With r²SCAN, we obtain for Cu5 Si3 Y1 (space group Pnma, no. 62) an atomic volume of 14.0 A^3/atom.
With r2SCAN+U, we obtain for the (001) surface of Fe2GeO4 (space group Fd-3m) a H2O adsorption energy at a metal or metalloid cation site of -0.68 eV, a NH3 adsorption energy at a metal or metalloid cation site of -0.81 eV and a relative energy of adsorption ΔE_ad(H2O) − ΔE_ad(NH3) at a surface metal or metalloid ion of 0.13 eV.
With r²SCAN, we obtain for Ni12 P7 Zr2 (space group P-6, no. 174) a net magnetization of 0.00 μB/atom.
Calculations on B4 Co3 Fe1 (space group Pm, no. 6) with GGA-PBEsol yield a ΔH_f of -0.46 eV/atom.
With r²SCAN, we obtain for the (130) surface of Ti4CuO2 (space group Cmcm) a workfunction of 3.54 eV.
Calculations on interstitial Be in Cd2OSe (space group I-42d) with the study of a defect (r2SCAN, against HSE06's band edges) yield an E_f(defect) at E_F = (E_V + E_C)/2 for the most favorable chemical potentials of 0.76 eV and a ΔE_f of the interstitial (E_F at mid-gap, μ of the pure element) of -2.68 eV.
Calculations on ordered Sn0.75Ge0.25Te (space group R3m, no. 160) with r2SCANh yield a calculated E_g^dir of 0.61 eV, a D_calc of 6.08 g/cm^3 and a decomposition energy ΔE_d (compound minus competing phases) of 21 meV per atom.
Calculations on Al7 B1 Cu8 S32 Zn16 (space group I-42m, no. 121) with B3LYP yield a calculated bandgap energy of 3.15 eV.
Calculations on Hf2Bi (space group C2/m) with r²SCAN yield a D_calc of 13.34 g/cm^3, a decomposition energy ΔE_d (compound minus competing phases) of -27 meV per atom, an E_coh per atom of 5.21 eV/atom and an electronic density of states at the Fermi level N(E_F) of 0.39 per eV per atom.
Calculations on Ag1 O8 Ta3 (space group P21/c, no. 14) with r²SCAN yield a compression modulus of 143 GPa.
With r²SCAN, we obtain for Zr24W7ReN48 (space group Cm) a ΔH_f of -1.39 eV/atom.
Calculations on Al8 O14 Si1 (space group Pmc21, no. 26) with r²SCAN yield a D_calc of 2.99 g/cm^3, a decomposition energy ΔE_d (compound minus competing phases) of 104 meV per atom and an E_coh per atom of 6.35 eV/atom.
With r2SCAN+rVV10, we obtain for Mo1 S24 Ti7 (space group Cm, no. 8) an atomic volume of 18.5 A^3/atom.
Calculations on Ba16 Be1 I48 Mn7 (space group P-1, no. 2) with r2SCAN+U+rVV10 yield a compression modulus of 21 GPa.
Calculations on Cu2SiTeS2 (space group Cmc21) with the study of doping limits (r2SCAN, against HSE06's band edges) yield an upper limit of the Fermi level under n-type doping, measured down from the CBM of 0.76 eV, an E_pin(p-type) − E_VBM of -0.54 eV and a minimum of the electron and hole doping limits of -0.54 eV.
Calculations on Ge on Cd's site in Cd3BeS4 (space group I-42m) with r2SCAN, against HSE06's band edges yield a donor energy level below the bottom of the conduction band of 1.36 eV and an ionisation energy of the defect's deepest level with respect to the closer band edge of 1.34 eV.
Calculations on Zr2CBi (space group P63/mmc) with r2SCAN, with faces that a learned potential relaxed and DFT didn't yield a nanoparticle formation energy ΔE_f at a size of 5 nm, using slab models relaxed only with a machine-learned interatomic potential of -0.525 eV/atom.
With r2SCAN+rVV10, we obtain for Au1 In1 Se2 (space group Fdd2, no. 43) a calculated bandgap energy of 1.68 eV.
Calculations on a neutral Cu vacancy in Cu3Se2S (space group Cmcm) (Cu-rich) with r²SCAN yield a defect formation enthalpy ΔH_f of 0.71 eV.
Calculations on Ba1 Rh3 Sb2 (space group C2/m, no. 12) with r²SCAN yield a net magnetization of 0.00 μB/atom.
With r2SCAN+rVV10, we obtain for Sr2Au2Bi (space group Cmmm) a G-modulus of 23 GPa and a modulus of elasticity of 60 GPa.
With r2SCAN+rVV10, we obtain for Bi2 Hf1 (space group Pnnm, no. 58) a compression modulus of 80 GPa.
With r2SCAN+rVV10, we obtain for InSbO3 (space group R-3) a ΔH_f of -1.40 eV/atom.
Calculations on cubic HfV2O7 (space group Pa-3, no. 205) with r²SCAN yield a G-modulus of 34 GPa and a modulus of elasticity of 89 GPa. When HfV2O7 (Pa-3) is measured, the Young's modulus is 73 GPa (film, nanoindentation).
With r2SCAN+rVV10, we obtain for Ag4 Ba1 Te3 (space group P4/mmm, no. 123) a compression modulus of 49 GPa.
Calculations on Ni6 W1 Zn1 (space group Cmmm, no. 65) with r²SCAN yield an average vacancy-set energy of 1.37 eV.
With the Bethe-Salpeter equation (on r2SCAN's bands), we obtain for Rb3PSe4 (space group I-43m) a Bethe-Salpeter binding energy E_b of the first singlet exciton of 0.882 eV, an energy offset ΔE of the lowest optically bright exciton from the lowest singlet state of 721 meV, a splitting between the lowest singlet and the first non-dark singlet of 721 meV and an exciton singlet–triplet splitting of 316.0 meV.
With r²SCAN, we obtain for Al1 Ba3 O5 (space group I4/mcm, no. 140) a net magnetization of 0.11 μB/atom.
With HSE, we obtain for Mg1 Mn1 Te2 (space group P-4m2, no. 115) a calculated bandgap energy of 3.23 eV.
Calculations on the point defect V_O⁰ in Bi1 La1 O3 (space group R3c, no. 161) (O-rich chemical potentials) with r²SCAN yield a defect formation enthalpy ΔH_f of 4.30 eV.
With r²SCAN, we obtain for famatinite In0.25Ga0.75As a calculated bandgap energy of 0.63 eV. As measured, In0.25Ga0.75As (alloy, F-43m) has a band gap of 1.18 eV (film, strained on GaAs, optical measurement).
With r2SCANh, we obtain for Al1 In24 S48 Sc7 (space group R3, no. 146) a calculated E_g^SOC of 2.43 eV, a D_calc of 4.42 g/cm^3 and a decomposition energy ΔE_d (compound minus competing phases) of 42 meV per atom.